{"formula": "stishovite (SiO2)", "case": "nitrogen-on-oxygen substitution, 1-in-16 replacement", "observed": "undoped SiO2 (P42/mnm): optical gap 8.75 eV (single crystal, 290 K, optical absorption threshold)", "xc": "DFT (r2SCAN)", "calculated widest gap near the Fermi level [eV]": 4.468, "calculated gap between filled and empty levels [eV]": 1.681}
{"formula": "ZrOS", "sg": "P213", "xc": "DFT-LDA", "calculated widest gap near the Fermi level [eV]": 2.283, "calculated gap between filled and empty levels [eV]": 2.283}